Simulation summary

In<sub>3</sub>Ti<sub>5</sub> (space group Cmmm)
functional: r2SCAN
DOS within ~0.2 eV of E<sub>F</sub>: 1.076 states/eV per atom

Pb<sub>3</sub>SnZn<sub>2</sub>Rh<sub>8</sub>Fe<sub>2</sub> (space group I4/mmm), uniaxial strain ε = -1.6% along [001]
functional: HSE12s
remark: doubtful: the cells may be in different spin or electronic states, so their differences needn't come from the stated change
DOS within ~0.4 eV of E<sub>F</sub>: 0.237 states/eV per atom
spin polarization near E<sub>F</sub>: -4.08 %
largest local spin magnetic moment μ<sub>spin</sub>: 3.637 μ_B

HfIn<sub>2</sub>MgO<sub>6</sub> (space group R-3)
functional: r2SCAN
remark: doubtful: the cells may differ in a second way, such as a distortion that only some of them made, so their differences needn't come from the stated change
bulk modulus B: 143 GPa

Al<sub>2</sub>GaPdIr<sub>2</sub>Ti<sub>3</sub> (space group Amm2)
functional: r2SCAN
a-axis lattice constant: 3.028 angstrom
unit cell dimension b: 12.47 angstrom
lattice constant c: 7.259 angstrom
crystal density: 9.185 g/cm^3
average nearest-neighbor distance ⟨d<sub>NN</sub>⟩: 2.597 angstrom

Be<sub>3</sub>Hg<sub>2</sub>S<sub>4</sub>Se (space group I-4m2)
functional: r2SCAN
bulk modulus B: 77 GPa

C<sub>10</sub>H<sub>2</sub>Cl<sub>2</sub>O<sub>2</sub>S<sub>2</sub> (space group C2/c)
functional: SevenNet-0+D3(BJ) (machine-learned potential)
remark: doubtful: it relaxed to a cell whose proportions differ from the given one's by over 8%
average volume per atom: 14 Å^3/atom

C<sub>22</sub>H<sub>8</sub>S<sub>6</sub> (space group P-1), at 0.5 gigapascals
functional: HSE06+D3
theoretical band gap E<sub>g</sub>: 1.5 eV

orthorhombic caesium lead bromide (space group Pnma)
functional: PBEsol
average volume per atom: 37 Å^3/atom
experiment: volume 39.66 Å³/atom (293 K, diffraction)